Task: estimate the r2SCAN+rVV10 result for CaHgCl4 (P4/nbm).
Answer: volume 25 Å³ per atom

Q: What does r²SCAN give for BaPd2 (P63/mmc)?
A: The volume is 22 Å³ per atom.

Q: What does r2SCAN+rVV10 give for monoclinic SrSc2Po4 (P2/c)?
A: The volume is 36 Å³ per atom.

Q: What does HSE give for alpha-MnTe (P63/mmc)?
A: The volume is 25 Å³ per atom.
In experiments on MnTe (P63/mmc), the volume is 24.89 Å³/atom (diffraction).